Pd-Zn compound Pd2Zn3 [P4/mmm]
functional: PET-OMat-S (machine-learned potential)
lowest q = 0 optical phonon frequency ν_opt (minus sign if imaginary): 44.52 cm^-1

cesium silver hydride CsAgH2 [R-3m]
functional: PBEsol
average volume per atom: 16.4 Å³/atom

TiSnS3Se [P3m1], +2.4% biaxial strain in the (0001) plane
functional: PBE+D3(BJ)
lowest q = 0 optical phonon frequency ν_opt (minus sign if imaginary): 31.57 cm^-1

delta-tungsten carbide
functional: AM05
lowest q = 0 optical phonon frequency ν_opt (minus sign if imaginary): 601.4 cm^-1

Pd-In compound Pd2In [P6_3/mmc], under 6 GPa
functional: WC
DOS within ~0.2 eV of EF: 0.351 states/eV per atom

Ru-Co-Ni compound Ru2CoNi [P2/m]
functional: PBEsol
average volume per atom: 12.0 Å³/atom

lanthanum aluminum carbide LaAl3C3 [P6_3/mmc], biaxially strained by +1.2% in the (0001) plane
functional: PBEsol
DOS within ~0.4 eV of EF: 0.168 states/eV per atom
energy difference ΔE with respect to the unstrained lattice: 3.818 meV atom⁻¹
mean in-plane normal stress in the tension-positive convention: 3.819 GPa

GaB5N5P [Cm]
functional: PBE+D3(BJ)
density: 2.601 g cm⁻³
average nearest-neighbor distance: 1.523 Å
a-axis lattice constant: 13.16 Å
b lattice parameter: 2.499 Å
lattice constant c: 9.900 Å
cell angle beta (conventional cell): 118.2 °

PtSeTe [P3m1]
functional: optB88-vdW
average volume per atom: 24.1 Å³/atom

TiNb2N3 [C2/m]
functional: SevenNet-l3i5 (machine-learned potential)
lowest q = 0 optical phonon frequency ν_opt (minus sign if imaginary): -72.24 cm^-1

scandium aluminate (ScAlO3) [R3c]
functional: GLLB-SC
harmonic mean of the directional hole effective masses: 1.100 m₀

Co-Pd-Pt-Cu compound Co2PdPtCu4 [P4mm], +1.5% biaxial (001) strain at constant perpendicular cell length
functional: EAM (force field)
energy difference ΔE with respect to the unstrained lattice: 4.748 meV atom⁻¹
mean in-plane normal stress in the tension-positive convention: 3.998 GPa

titanium dioxide (TiO2) [P3_221], biaxially strained by -2.4% in the (11-20) plane
functional: PBEsol
remark: doubtful
harmonic mean of the directional hole effective masses: 1.783 m₀
expt.: unstrained TiO2 (anatase, I41/amd): hole mass = 0.8 m_e

SnSSe [P63mc], +0.75% biaxial strain in the (0001) plane
functional: LDA
theoretical band-gap energy: 0.41 eV
expt.: SnSSe (alloy, P-3m1): band gap = 1.59 eV (nanostructure, diffuse reflectance)

bismuth vanadium sulfide BiVS4 [P2/m], biaxially strained by +1% in the (100) plane
functional: LDA
magnetization M: 0.00 Bohr magnetons per atom

Rh-Co compound RhCo [R-3m]
functional: PET-OMat-S (machine-learned potential)
average volume per atom: 12.7 Å³/atom

barium niobium antimonide BaNbSb2 [I4/mmm]
functional: SevenNet-l3i5 (machine-learned potential)
lowest q = 0 optical phonon frequency ν_opt (minus sign if imaginary): -51.75 cm^-1

titanium indium aluminum oxide Ti4InAlO2 [P-6m2], biaxially strained by -0.8% in the (10-10) plane
functional: optB88-vdW
DOS within ~0.2 eV of EF: 0.654 states/eV per atom

ordered Cd0.5Hg0.5Cl2 [C2/m]
functional: LDA
electron effective mass m*: 0.32 m₀

CaIrO3-type Ga2O3 [Cmcm]
functional: r2SCAN
theoretical lowest direct bandgap: 2.254 eV
expt.: Ga2O3 (β, C2/m): smallest direct gap = 4.9 eV (ARPES)

In5AlP2As4 [Cm]
functional: PBE
remark: doubtful: the gap is so narrow that the bands may be crossed or inverted
theoretical lowest direct bandgap: 0.091 eV

PbTiO2S [P4/mmm]
functional: PBEsol
average volume per atom: 15.1 Å³/atom

ordered Si0.5Ge2.5N4 [Pm], biaxially strained by +1.5% in the (010) plane
functional: PET-OMat-S (machine-learned potential)
average volume per atom: 12.6 Å³/atom

ordered ZnS0.5Se0.5 [P3m1], biaxially strained by -1.6% in the (0001) plane
functional: LAK
theoretical lowest direct bandgap: 2.503 eV